When Hf2IrCuSn2 [I-42d] is calculated with hybrid DFT (HSE06), the calculated smallest direct gap is 0.71 eV, the mass density is 11.53 g/cm³ and the ΔE vs. competing phases is -98 meV atom⁻¹.
We ran hybrid DFT (HSE06) on GaO4N [Pca21, #29] and found that its calculated smallest direct gap is 4.88 eV.
When GeAsTe3 [R-3, #148] is calculated with hybrid DFT (HSE06), the calculated smallest direct gap is 1.74 eV, the mass density is 4.73 g/cm³ and the ΔE vs. competing phases is 24 meV atom⁻¹.
We ran hybrid DFT (HSE06) on Ba2Te7O16 [C2, #5] and found that its calculated smallest direct gap is 4.35 eV and its mass density is 5.08 g/cm³.
In experiments on Hf0.5Ti0.5O2 (orthorhombic, Pbcn), the optical gap is 3.42 eV (film, annealed, indirect allowed transition, XPS Hf:Ti 0.38:0.62, optical absorption). We ran hybrid DFT (HSE06) on ordered Hf0.5Ti0.5O2 [P2/c, #13] and found that its calculated smallest direct gap is 4.98 eV and its calculated band gap including spin-orbit coupling is 4.93 eV.
When ordered Hg0.25Cd0.75SbAs0.25P0.75 [P21, #4] is calculated with hybrid DFT (HSE06), the calculated smallest direct gap is 1.04 eV and the mass density is 5.58 g/cm³.
When Cd3HgGeTe6 [P-421m, #113] is calculated with hybrid DFT (HSE06), the calculated smallest direct gap is 1.44 eV, the calculated band gap including spin-orbit coupling is 1.12 eV, the mass density is 5.87 g/cm³ and the ΔE vs. competing phases is 13 meV atom⁻¹.
When TlNbO2F2 [Cm] is calculated with r²SCAN+rVV10, the calculated smallest direct gap is 3.26 eV.
When ZnNi2O3 [P-3m1] is calculated with hybrid DFT (HSE06), the calculated smallest direct gap is 3.75 eV.
We ran hybrid DFT (HSE06) on Al2CaGe2As4 [P-3m1, #164] and found that its calculated smallest direct gap is 0.86 eV and its mass density is 4.09 g/cm³.
When Ta2Zr3Hf2ZnO16 [P-1, #2] is calculated with hybrid DFT (HSE06), the calculated smallest direct gap is 4.76 eV.
In the lab, GaSe (P63/mmc) shows a smallest direct gap of 1.97 eV (powder, diffuse reflectance), a band gap of 1.92 eV (powder, diffuse reflectance) and a density of 5.03 g/cm³ (hexagonal). We ran HSE06+D3 on 2H beta-gallium(II) selenide and found that its calculated smallest direct gap is 1.82 eV, its calculated band gap including spin-orbit coupling is 1.73 eV, its mass density is 5.21 g/cm³ and its ΔE vs. competing phases is -84 meV atom⁻¹.
When SnBi2S4 [Pnma, #62] is calculated with hybrid DFT (HSE06), the calculated smallest direct gap is 1.35 eV, the mass density is 5.96 g/cm³ and the ΔE vs. competing phases is 23 meV atom⁻¹.
When Ge5P6 [P21/m, #11] is calculated with hybrid DFT (HSE06), the calculated smallest direct gap is 1.03 eV, the mass density is 3.12 g/cm³ and the ΔE vs. competing phases is 28 meV atom⁻¹.
When Ir2Ba2LiKO9 [P63/mmc, #194] is calculated with hybrid DFT (HSE06), the calculated smallest direct gap is 2.16 eV, the mass density is 6.80 g/cm³ and the ΔE vs. competing phases is -24 meV atom⁻¹.
When scandium orthotantalate [I-4m2, #119] is calculated with DFT (r2SCAN), the calculated smallest direct gap is 3.54 eV.